First-principles data

Task: estimate the PET-MAD-S 1.6 (machine-learned potential) result for HfV6Ge6 (space group P6/mmm).
Answer: average volume per atom 15 A^3/atom

Q: What does r2SCAN meta-GGA give for Cs2Cu2CrTe4 (space group C2/m)?
A: The average volume per atom is 31 A^3/atom.

Q: What does DFT (PBEsol) give for W<sub>4</sub>Ir<sub>5</sub>Zn (space group No. 123)?
A: The average volume per atom is 14 A^3/atom.

Q: What does MACE-MPA-0 (machine-learned potential) give for Ti<sub>5</sub>NbIr<sub>6</sub> (space group No. 71)?
A: The average volume per atom is 15 A^3/atom.

Task: estimate the r2SCAN+D3(BJ) result for InGa<sub>3</sub>TeSe<sub>2</sub>S (space group No. 6).
Answer: average volume per atom 26 A^3/atom

Q: What does HSE06+D3 give for TlCl<sub>2</sub>Br (space group No. 8)?
A: The average volume per atom is 31 A^3/atom.

Task: estimate the r2SCAN+D3(BJ) result for Nb<sub>5</sub>VMo<sub>6</sub>Si<sub>4</sub> (space group No. 5).
Answer: average volume per atom 15 A^3/atom

Q: What does MACE-MPA-0 (machine-learned potential) give for Pt<sub>2</sub>CuAl (space group No. 123)?
A: The average volume per atom is 14 A^3/atom.

In experiments on TaCo3 (Pm-3m), the volume is 12.36 Å³/atom (diffraction).
Q: What does EAM (force field) give for TaCo3 (space group I4/mmm)?
A: The average volume per atom is 12 A^3/atom.

Q: What does PET-OMat-S (machine-learned potential) give for Mn<sub>2</sub>Pd<sub>3</sub>Ag<sub>6</sub> (space group No. 12)?
A: The average volume per atom is 17 A^3/atom.

Q: What does PET-OMAD-S (machine-learned potential) give for Y<sub>4</sub>Si<sub>3</sub>Ge<sub>3</sub> (space group No. 8)?
A: The average volume per atom is 20 A^3/atom.

Experiment gives InTe (Fm-3m) a volume of 29.22 Å³/atom (diffraction).
Task: estimate the rVV10 result for InTe (indium(II) telluride) (space group No. 166).
Answer: average volume per atom 37 A^3/atom

Q: What does r2SCAN meta-GGA give for Cu<sub>4</sub>Si<sub>2</sub>SeS<sub>5</sub> (space group No. 8)?
A: The average volume per atom is 18 A^3/atom.

Q: What does LAK give for Ag<sub>4</sub>TeSe<sub>5</sub> (space group No. 87)?
A: The average volume per atom is 24 A^3/atom.

Task: estimate the MACE-MPA-0 (machine-learned potential) result for Bi<sub>2</sub>SnO<sub>5</sub> (space group No. 36).
Answer: average volume per atom 17 A^3/atom

Q: What does rVV10 give for Ta<sub>2</sub>CSe<sub>2</sub> (space group No. 12)?
A: The average volume per atom is 18 A^3/atom.

Q: What does r2SCAN meta-GGA give for ScCoH3 (space group Cmcm)?
A: The average volume per atom is 8 A^3/atom.

Q: What does r2SCAN meta-GGA give for Ta4Mo (space group I4/m)?
A: The average volume per atom is 18 A^3/atom.

Q: What does r2SCAN meta-GGA give for TiRu4Ge3 (space group I4/mmm)?
A: The average volume per atom is 14 A^3/atom.

Task: estimate the WC result for SrAs2S6 (space group P-31m).
Answer: average volume per atom 24 A^3/atom

Q: What does rVV10 give for VPtS4 (space group C2/m)?
A: The average volume per atom is 19 A^3/atom.

Q: What does DFT (PBEsol) give for BaWFeP<sub>2</sub> (space group No. 119)?
A: The average volume per atom is 19 A^3/atom.

Task: estimate the r2SCAN+rVV10 result for Ta<sub>3</sub>Fe (space group No. 223).
Answer: average volume per atom 16 A^3/atom

Q: What does DFT (PBEsol) give for Ti<sub>2</sub>Co<sub>7</sub> (space group No. 69)?
A: The average volume per atom is 11 A^3/atom.